Computed values

MgZn3Se4 [Pm, no. 6] by mBJ -> mh* (harmonic average over directions) 0.503 m_e
Pb2ZrRuO6 [P4/mmm, no. 123] by SevenNet-0 (machine-learned potential) -> lowest Γ-point phonon frequency excluding acoustic modes (imaginary reported as negative) -144.3 cm-1
NbHfSTe3 [P3m1, no. 156] by rev-vdW-DF2 -> density of states N(E) averaged over approximately EF ± 0.2 eV 0.643 states/eV per atom
Hf6AlSiC4 [P-6m2] by PET-MAD-S 1.6 (machine-learned potential) -> lowest Γ-point phonon frequency excluding acoustic modes (imaginary reported as negative) 44.67 cm-1
In2YAlN4 [P3m1, no. 156], +2.25% biaxial strain parallel to (0001) by DFT-PBE -> out-of-plane strain normal to (0001) -1.979 %
Si4Ge3C [P-43m, no. 215], -0.5% uniaxial deformation along [111] by DFT-PBE -> cell parameter a 5.293 Å, calculated density 3.832 g/cc, average nearest-neighbor distance 2.164 Å, distance from carbon to the closest atom in its first coordination shell 2.027 Å, maximum distance from C to its first-shell neighbors 2.033 Å, average strain perpendicular to the loading direction 0.089 %
TiVS3Se [P3m1, no. 156], with the lattice vectors of TiMoS3Se by DFT-HSE06 -> largest local magnetic moment (spin contribution) 1.170 μB
pyrochlore Cd2Ta2O7 by DFT-PBE (remark: doubtful: it includes the strain energy of another functional's geometry) -> formation enthalpy -2.21 eV/atom
InS, sheet, +4.5% uniaxial strain along a shortest lattice vector by DFT-PBEsol (remark: without LO-TO splitting) -> maximum zone-center phonon frequency (no LO-TO splitting) 281 cm-1
WTe2, 2D sheet, ε = +3% along the shortest lattice translation, zero transverse strain by WC -> mh* (harmonic average over directions) 0.397 m_e
ScAu2 [Fd-3m, no. 227] by SevenNet-l3i5 (machine-learned potential) (remark: without LO-TO splitting) -> maximum zone-center phonon frequency (no LO-TO splitting) 208 cm-1
RbBe2BO3F2 [R32] by DFT-PBE -> static k value 5.2
HFeO2 [P-1, no. 2] by revTPSS (remark: doubtful) -> electron band mass 6.27 m_e
Se [Pbam] by PBE+D3(BJ) (remark: doubtful) -> mean Fermi velocity ⟨vF⟩ 11.59 10⁵ m/s
GeZnO2 [P3m1, no. 156], with the lattice vectors of CdZnO2 by DFT-PBE -> theoretical band gap 0.73 eV
alpha-cristobalite SiO2 by HSE06@PBE -> theoretical smallest direct gap 7.406 eV [expt.: SiO2 (P42/mnm): optical gap = 8.75 eV (single crystal, 290 K, optical absorption threshold)]